DFT results

Experiment gives bulk NaNO2 (Imm2) an optical gap of 3.14 eV (293.15 K, optical absorption edge).
Q: What does PBE0@PBE give for NaNO2(010) (Imm2) (slab thickness = 10.8 Å)?
A: The calculated band gap is 4.7 eV.

Task: estimate the PBE+D3 result for defect stannite ZnIn2Se4(101) (I-42m) (slab thickness = 5.2 Å).
Answer: electron affinity 4.9 eV

Task: estimate the r2SCAN result for eta-AuSn4(110) (Ccce) (slab thickness = 5.7 Å).
Answer: surface energy 0.3 J/m²

Q: What does PBEsol give for lead replacing gallium (Pb_Ga) in strontium lanthanum gallium oxide (SrLaGaO4) (I4mm) (site fraction 1/5)?
A: The net spin moment of the cell is 1 μB and the largest spin moment on one atom is 0.164 μB.

Task: estimate the PBEsol result for Bi3Se2S(11-20) (P-3m1) (slab thickness = 4.5 Å).
Answer: mean distance to the nearest neighbour 2.631 Å, distance between the film's outermost nuclei 2.329 Å and shortest distance between two atoms 2.579 Å

Q: What does PBE give for orthorhombic Mo2C(010) (slab thickness = 6.0 Å) (remark: doubtful: it includes the strain energy of another functional's geometry)?
A: The surface energy is 3.2 J/m².

Q: What does PBEsol give for Ti2VCN2 (P3m1)?
A: The lowest optical phonon at the zone centre (negative if imaginary) is 178.7 cm⁻¹.

Task: estimate the LDA result for magnesium zinc aluminum oxide (MgZnAl4O8) (F-43m) (remark: doubtful: it includes the strain energy of another functional's geometry).
Answer: energy of mixing from ZnAl2O4 and MgAl2O4 in the Fd-3m structure -1.869 meV/atom

Task: estimate the PBEsol+D3 result for a 2D sheet of In3AlGa2S3Se3 (Cm) (number of layers: 1) (remark: doubtful: it includes the strain energy of another functional's geometry).
Answer: formation energy -0.5 eV per atom

Q: What does PET-OMat-S (machine-learned potential) give for pyrite-type OsSe2(001) (slab thickness = 5.9 Å)?
A: The surface energy is 1.0 J/m².

Q: What does LDA give for TiSiN2O (Cc) (remark: doubtful: it includes the strain energy of another functional's geometry)?
A: The formation energy is -2.0 eV per atom.

Task: estimate the HSE06 result for In4Al2B2SbAs7 (Amm2) (remark: doubtful: it includes the strain energy of another functional's geometry).
Answer: energy of mixing from In2AlBSb4 and In2AlBAs4 in the Pmm2 structure -10.05 meV/atom

Q: What does HSEsol give for a sheet of HfZrSSe2Te?
A: The ionization energy is 5.5 eV.

Task: estimate the PBEsol result for the (0001) surface of α-Ga2O3 (R-3c) (11.2 Å film).
Answer: ionization energy 6.9 eV

Task: estimate the PBE result for intermetallic Ru2Ni (P-3m1).
Answer: density of states within about 0.2 eV of the Fermi level 1.393 states/eV per atom and mean Fermi velocity 3.647 10⁵ m/s

Q: What does PBE give for intermetallic TaGa3(100) (I4/mmm) (slab thickness = 5.8 Å)?
A: The mean distance to the nearest neighbour is 2.729 Å, the distance between the film's outermost nuclei is 3.990 Å and the shortest distance between two atoms is 2.605 Å.

Task: estimate the HSE06@PBE result for ZnSiPAs(010) (Cc) (slab thickness = 11.6 Å).
Answer: calculated smallest direct gap 1.745 eV

Task: estimate the PBE+D3(BJ) result for Sb4Se5S (Cm).
Answer: density 5.873 g/cm³, mean distance to the nearest neighbour 2.787 Å, lattice constant a 18.80 Å, lattice constant b 4.000 Å, lattice constant c 6.926 Å and β of the conventional cell 97.11 °

Q: What does PBEsol give for CaMgF4 (P4/mmm)?
A: The highest zone-centre vibration of the computed cell is 445.6 cm⁻¹.

Task: estimate the PBE result for oxygen replacing nitrogen (O_N) (next to 2 Nb and 4 Ti) in Ti2Nb2CN3 (I4/mmm) (site fraction 1/12) (remark: doubtful: it includes the strain energy of another functional's geometry).
Answer: substitution energy -1.5 eV

Task: estimate the LDA result for VWTa2Ge2Si6 (I4mm).
Answer: density of states within about 0.4 eV of the Fermi level 0.295 states/eV per atom

Task: estimate the PBE result for a neutral Se-on-Ni antisite in NiSbSe (P213) (24-atom cell).
Answer: density of states within about 0.4 eV of the Fermi level 0.446 states/eV per atom

Q: What does PBE give for Mg3Cd3TeS5 (P31m)?
A: The hole mass (harmonic mean over directions) is 0.463 m_e and the energy of mixing from MgCdS2 and MgCdTe2 in the P3m1 structure is 10.29 meV/atom.

Task: estimate the rev-vdW-DF2 result for neutral antisite selenium on the tungsten sublattice (Se_W) (next to 3 S and 3 Se) in W2SSe3 (P3m1) (calculated in a cell of 24 atoms).
Answer: calculated widest gap near the Fermi level 0.441 eV and calculated gap between filled and empty levels 0.024 eV

Q: What does PBEsol give for platinum nickel silicide (Pt3NiSi4) (Pm)?
A: The lattice constant a is 5.425 Å, the lattice constant b is 3.559 Å and the lattice constant c is 5.857 Å.

Q: What does optB88-vdW give for intermetallic Co2Os (C2/c)?
A: The density of states within about 0.4 eV of the Fermi level is 1.216 states/eV per atom.

In the lab, Ni3S2 (R32) shows a volume of 13.60 Å³/atom (diffraction).
Q: What does PBE give for nickel sulfide (Ni3S2) (R32)?
A: The volume is 13 Å³ per atom.

Task: estimate the LDA result for indium aluminum gallium nitride (In3Al2GaN6) (P31m).
Answer: volume 13 Å³ per atom

Task: estimate the MACE-MPA-0 (machine-learned potential) result for a (001)-oriented surface of iron antimonide (FeSb2) (Pnnm) (slab thickness = 7.8 Å).
Answer: surface energy 0.9 J/m²

Task: estimate the PBEsol result for Al3NPAs(11-20) (P3m1) (slab thickness = 5.5 Å).
Answer: ionization energy 5.2 eV

Task: estimate the EAM (force field) result for L12 AgAu3 (Pm-3m).
Answer: shear modulus (Hill average) 32.22 GPa, Young's modulus (Hill average) 90.43 GPa and energy of mixing from Ag and Au in the Fm-3m structure -3.974 meV/atom

Q: What does PBEsol give for HfTiGeSi3 (C2)?
A: The shortest distance between two atoms is 2.575 Å.